Simulation summary

1. Cu3V2Sb4 (space group P63/mmc, no. 194): SevenNet-0 (machine-learned potential) volume 18.8 Å³ per atom
2. NiPS3 (space group C2/m, no. 12): rev-vdW-DF2 volume 18.1 Å³ per atom
3. Sc3Co2Si3 (space group Cmcm, no. 63), at 2.5 GPa: PET-OMAD-S (machine-learned potential) volume 14.9 Å³ per atom
4. SnSe2 (space group P42/mnm, no. 136): SCAN volume 27.8 Å³ per atom [expt.: SnSe2 (P-3m1): volume = 25.73 Å³/atom (diffraction)]